| crystal | space group | system | functional | remark | result | observed |
|---|---|---|---|---|---|---|
| zirconium dioxide | P3̄m1, trigonal | N substituting for O, N doping level: 5.56% | PBE+D3(BJ) | - | net μ_spin per cell 0.999 μB; maximum atom-resolved spin moment 0.486 μB | - |
| ordered Cd₀.₅Zn₀.₅Se | R3m, rhombohedral | Au substituting for Cd, on 1 of 7 sublattice sites | DFT-PBE | - | substitutional energy 1.94 eV | - |
| orthorhombic tridymite (silica) | C222₁, orthorhombic | (110) surface, 13.1 Å thick film | DFT-PBEsol | - | EA 4.85 eV | SiO2 (amorphous): electron affinity 0.9 eV (300 K, approximate) |
| Si₄C₃Ge | P4̄3m, cubic | - | DFT-PBE | doubtful | N(E) within ~0.4 eV of EF 0.115 states/eV per atom | - |
| Au₃Cu₃In₂Sn | P3m1, trigonal | - | PBE+D3(BJ) | - | formation energy from the elements 0.04 eV per atom | - |
| MoVS₂Se₂ | P6̄m2, hexagonal | neutral vacant vanadium site, 24-atom host supercell, chemical potentials taken from the elemental phases | DFT (LDA) | doubtful: it includes the strain energy of another functional's geometry | formation enthalpy 5.58 eV | - |
| ordered AlP₀.₅As₀.₅ (112̄0) | R3̄m, rhombohedral | 9.1 Å thick film | DFT-PBE | - | WF 4.73 eV | - |
| ScRh₃B | R3̄m, rhombohedral | Al substituting for B, on 1 of 7 sublattice sites | DFT-PBEsol | - | N(E) within ~0.4 eV of EF 0.545 states/eV per atom | - |
| AgSe | F4̄3m, cubic | neutral Ag-on-Se antisite, simulation box of 32 atoms | DFT (r2SCAN) | - | N(E) within ~0.4 eV of EF 0.726 states/eV per atom | - |
| TaWMo | Fmm2, orthorhombic | - | PET-OMAD-S (machine-learned potential) | - | mean atomic volume 16.1 Å³ per atom | - |
| SnSi5C4Ge2 | P3m1 | As substituting for C (site 4 of 4), 1 in 12 | DFT-PBE | - | N(E) within ~0.4 eV of EF 0.173 states/eV per atom | - |
| In₃PAsSb | P3m1, trigonal | Cd substituting for In (next to 1 As and 3 Sb), on 1 of 12 sublattice sites | HSE06+D3(BJ) | doubtful | net μ_spin per cell 0.022 μB; maximum atom-resolved spin moment 0.002 μB | - |
| hexagonal sodium bismuthide | P6₃/mmc, hexagonal | - | DFT (r2SCAN) | - | length of lattice vector a 5.417 Å; c 9.621 Å; volumetric mass density 3.776 g cm⁻³; average nearest-neighbor distance ⟨dNN⟩ 3.166 Å; shortest interatomic distance d_min 3.127 Å | a = 5.448, c = 9.655 Å (Na3As type), density 3.7 g/cm³ (hexagonal, calculated density) |
| ordered Sc₀.₅In₀.₅N | Pm, monoclinic | neutral vacant Sc site (site 2 of 3), 24-atom host supercell, chemical potentials taken from the elemental phases | PET-OMat-S (machine-learned potential) | - | formation enthalpy 8.54 eV | - |
| ordered Hf₀.₅Zr₀.₂₅Ti₀.₂₅O₂ | Pm, monoclinic | - | DFT-PBEsol | - | calculated widest band gap in the vicinity of the Fermi level 3.059 eV; calculated gap between the highest occupied and lowest unoccupied levels 3.059 eV | - |
| chalcopyrite AgGaS2 | I-42d | - | DFT-PBEsol | doubtful: it includes the strain energy of another functional's geometry | formation energy from the elements -0.52 eV per atom | formation enthalpy -302.8 kJ/mol (298 K, EMF) |
| ZrSSe | P3m1, trigonal | ultrathin sheet, 5L | HSE06@PBE | doubtful | ionisation energy 6.20 eV | - |
| hexagonal gallium(II) sulfide | - | ultrathin sheet, 3L | vdW-DF2 | - | ionisation energy 6.13 eV | GaS (P63/mmc): ionisation energy 6.5 eV (ultraviolet photoemission in ultrahigh vacuum) |
| TaW2Mo2 | C2/m | (100) surface, 12.9 Å film | DFT (r2SCAN) | - | N(E) within ~0.2 eV of EF 0.644 states/eV per atom | - |
| ScGaO₃ (001) | Pnma, orthorhombic | 5.0 Å thick film | DFT (r2SCAN) | - | E_surf 1.64 J/m2 | - |
| Zr₄CN₃ | C2/m, monoclinic | - | DFT-PBEsol | - | N(E) within ~0.2 eV of EF 0.282 states/eV per atom | - |
| beta-silicon nitride (0001) | - | 4.4 Å thick film | HSE06@PBE | - | calculated band gap Eg 2.61 eV | bulk Si3N4 (amorphous): band gap 5.0 eV (approximate value) |
| hawleyite (cadmium sulphide) | - | neutral vacant Cd site, simulation box of 32 atoms | AM05 | doubtful: the moment doesn't fit the electron count, so bands are partly filled on this k-mesh | net μ_spin per cell 0.797 μB; maximum atom-resolved spin moment 0.125 μB | - |
| Si₂CGe (112̄0) | P3m1, trigonal | 5.2 Å thick film | DFT (r2SCAN) | - | N(E) within ~0.2 eV of EF 0.377 states/eV per atom | - |
| La3Al11 | C2/m | neutral Al vacancy (10-fold site), 28-atom cell, La-rich | SevenNet-l3i5 (machine-learned potential) | - | formation enthalpy 0.29 eV | - |
| AlWMo (100) | I4mm, tetragonal | 4.8 Å thick film | DFT-PBEsol | - | E_surf 3.14 J/m2 | - |
| iron | Im3̄m, cubic | - | EAM (force field) | - | mean atomic volume 11.6 Å³ per atom | volume 11.77 Å³/atom (300 K, diffraction) |
| cesium telluride | Pnma, orthorhombic | - | DFT-PBEsol | - | length of lattice vector a 9.234 Å; cell length b 5.705 Å; c 11.38 Å; volumetric mass density 4.360 g cm⁻³; average nearest-neighbor distance ⟨dNN⟩ 3.730 Å; shortest interatomic distance d_min 3.668 Å | a = 9.512, b = 5.838, c = 11.748 Å (on the paper's own axes), density 4.3 g/cm³ (pycnometric) |
| wolframite-type scandium niobate | - | - | DFT-PBEsol | - | shortest interatomic distance d_min 1.880 Å | - |
| rock-salt YS | Fm-3m | - | DFT-PBEsol | - | mean atomic volume 20.3 Å³ per atom | volume 20.65 Å³/atom (diffraction) |
| Ga2GeSe | R3m | - | PBE+D3(BJ) | - | N(E) within ~0.4 eV of EF 0.160 states/eV per atom | - |
| BiSb3S3Te3 | Cm | sheet, 1 layer | HSE06@PBE | - | calculated band gap Eg 1.13 eV | - |